DFT results

Formula  Symmetry  Case  Functional  Remark  Static dielectric constant ε0  experimental value
BeZn2CdS4  P-42m  on the lattice of BeZn2CdSe4  DFT-PBEsol  -  11.5  -
CuNbO3  R-3  -  DFT-PBEsol  doubtful  29.7  -
CsIrSe2  P-3m1  -  DFT-PBEsol  -  13.3  -
RbCsCaH4  I4mm  -  DFT-r2SCAN  -  8.4  -
TeSe3O  P1  -  DFT-PBEsol  -  29.3  -
Cs4K3RbTe4  P-43m  -  DFT-PBEsol  -  6.5  -
K2PdO3  C2/m  -  r2SCAN+D3(BJ)-ATM  doubtful  16.5  -
palmierite-type Ba3P2O8  -  -  DFT-PBEsol  -  16.1  -
BaTl2S2Se2  Cccm  -  DFT-PBEsol  doubtful  13.7  -
RbTaSI3Cl  P1  -  DFT-PBEsol  -  9.2  -
K2GeCl6  I4/m  -  DFT-r2SCAN  -  7.0  -
ilmenite-type ZnTiO3  R-3  +0.75% uniaxial strain along [0001]  r2SCAN+D3(BJ)-ATM  -  24.0  unstrained ZnTiO3 (R-3): static permittivity 21 (ceramic, microwave frequency)
BiInS3  P21/m  (010) biaxial strain, ε = -1.6%  DFT-r2SCAN  -  33.5  -
Sc2VPO8  I-4m2  -  DFT-PBEsol  -  14.5  -
FrBr2  C2/m  -  DFT-PBEsol  -  9.5  -
Na2TlBiBr6  R3  -  DFT-r2SCAN  -  11.3  -
La4Se3SCl4  Pm  +1.2% biaxial strain in the (001) plane  DFT-PBEsol  doubtful  20.1  -
FrNa2AsS4  I-42m  (100) biaxial strain, ε = +0.75%  DFT-PBEsol  -  7.5  -
SrGaInS4  P4/nbm  -  DFT-r2SCAN  -  11.0  -
radium selenide (RaSe)  Fm-3m  at the lattice parameters of RaTe  DFT-PBEsol  -  26.2  -
YInGe2O7  C2  +1% biaxial strain in the (001) plane  DFT-PBEsol  -  11.3  -
RbCdGaBr6  P312  -  DFT-r2SCAN  -  7.5  -
hexagonal InGaO3  P63/mmc  -  r2SCAN+D4  -  11.6  -
BaCa2S3  Immm  -  DFT-r2SCAN  -  15.2  -
dimagnesium silicate (Mg2SiO4)  P-3m1  uniaxial [1-100] strain of +2.4%, laterally clamped  DFT-r2SCAN  -  8.4  unstrained Mg2SiO4 (forsterite, Pnma): static permittivity 6.2 (at 1 MHz)
CsRb2BiF6  R3  (0001) biaxial strain, ε = +1%  DFT-r2SCAN  -  6.6  -
RbSrCaO6I  R3  -  DFT-r2SCAN  -  8.7  -
LuWN3  R3c  -  DFT-r2SCAN  -  54.5  -
BaGeAs2O8  C2/m  (001) biaxial strain, ε = -2%  DFT-r2SCAN  -  9.5  -
HfSeH2  R3m  -  DFT-PBEsol  doubtful  39.6  -
CsNaNb2O6  Pm  -  DFT-PBEsol  doubtful: it relaxed to a cell whose proportions differ from the given one's by over 8%  32.8  -
B1 barium monoselenide  -  -  DFT-PBEsol  -  13.7  static permittivity 10.7